Calculated properties

Calculations on NbCoGa2 (P4/mmm) (-1% uniaxial strain along [100]) with MACE-MPA-0 (machine-learned potential) (remark: without LO-TO splitting) yield a top zone-centre optical mode of 229 cm⁻¹. With DFT (PBEsol), we obtain for AlBP2 (P-4m2) (at 8 GPa) (remark: without LO-TO splitting) a top zone-centre optical mode of 706 cm⁻¹. Calculations on InGaAl4P2As4 (Cm) with DFT (PBEsol) (remark: without LO-TO splitting) yield a top zone-centre optical mode of 430 cm⁻¹. Calculations on Li6YLuAs4 (C2/m) (+1% biaxial strain in the (100) plane) with PET-OMat-S (machine-learned potential) (remark: without LO-TO splitting) yield a top zone-centre optical mode of 445 cm⁻¹. Calculations on Mg3Hg2ZnS6 (P3m1) with DFT (PBEsol) (remark: without LO-TO splitting) yield a top zone-centre optical mode of 396 cm⁻¹. With HSE06 hybrid DFT, we obtain for CdP2 (Pna21) (-1.2% biaxial strain in the (001) plane) (remark: without LO-TO splitting) a top zone-centre optical mode of 481 cm⁻¹. As measured, unstrained CdP2 (P43212) has a highest zone-centre phonon of 465.7 cm⁻¹ (single crystal, infrared reflectance). With MACE-MPA-0 (machine-learned potential), we obtain for W2RhAg (I4/mmm) (remark: without LO-TO splitting) a top zone-centre optical mode of 207 cm⁻¹. Calculations on BaMg2PAs (P3m1) with DFT (PBEsol) (remark: without LO-TO splitting) yield a top zone-centre optical mode of 293 cm⁻¹. Calculations on KRbMg3GeP4 (P2) (+2.4% uniaxial strain along [001], other dimensions held) with PET-MAD-S 1.6+D3(BJ) (machine-learned potential) (remark: without LO-TO splitting) yield a top zone-centre optical mode of 385 cm⁻¹. With DFT (PBEsol), we obtain for Cs3CuF6 (P-1) (at 4 GPa) (remark: without LO-TO splitting) a top zone-centre optical mode of 503 cm⁻¹. With DFT (PBEsol), we obtain for SrMoF6 (P312) (remark: without LO-TO splitting) a top zone-centre optical mode of 608 cm⁻¹. With DFT (PBEsol), we obtain for Co2Sn2Ge (P-3m1) (remark: without LO-TO splitting) a top zone-centre optical mode of 208 cm⁻¹.